{"compound": "TiHf3O8", "space_group": "No. 121", "system": "Hf-site Y", "method": "the study of a defect (r²SCAN, against HSE06's band edges, with one trapped carrier's self-interaction removed)", "defect's formation energy in mid-gap, under the growth that favours it [eV]": -0.17}
{"compound": "YAlC", "space_group": "Cmcm", "method": "r²SCAN+rVV10", "energy of formation [eV/atom]": -0.52}
{"compound": "SnMgO3", "space_group": "No. 161", "expt.": "SnMgO3 (phase not stated): optical gap 3.38 eV (film, direct allowed, spray-deposited from 1:1 Mg:Sn solution, annealed at 500 C, Tauc plot)", "method": "HSE06", "theoretical band gap [eV]": 4.23}
{"compound": "Bi2RuSc6", "space_group": "No. 189", "method": "r²SCAN+rVV10", "shear modulus [GPa]": 41, "Young's modulus [GPa]": 104}
{"compound": "Ga8Ag16B8OS31", "space_group": "No. 1", "method": "r²SCANh", "theoretical band gap [eV]": 2.63}
{"compound": "GeSi2S6(20-1) surface", "space_group": "No. 15", "method": "r2SCAN", "surface energy [J/m2]": 0.23}
{"compound": "Ga3IrTi2(11-20) surface", "space_group": "No. 194", "system": "slab: large", "method": "r2SCAN", "adsorption energy of OH by r2SCAN [eV]": -1.65}
{"compound": "TiTeS", "space_group": "No. 156", "method": "r²SCAN+rVV10", "surface energy of the lowest termination of the easiest face [J/m²]": 0.71}
{"compound": "Li3AsO4", "space_group": "Pmn21", "system": "(010) surface", "method": "HSE06, as a correction to r²SCAN+rVV10", "ionisation energy by HSE06 [eV]": 7.71, "electron affinity by HSE06 at the most stable face [eV]": 1.16}
{"compound": "Be2GeSiAs4", "space_group": "No. 82", "method": "r2SCAN", "bulk modulus [GPa]": 80}
{"compound": "LaBiOS2", "space_group": "P4/nmm", "expt.": "band gap 1.0 eV (tetragonal layered, CeOBiS2 type, powder, diffuse reflectance)", "method": "G0W0 with spin-orbit coupling", "theoretical band gap [eV]": 0.84}
{"compound": "MgCdGe2P4", "space_group": "I-4", "method": "r²SCAN+rVV10", "density [g/cm³]": 3.82, "energy above competing phases [meV/atom]": 4, "cohesive energy [eV/atom]": 3.46}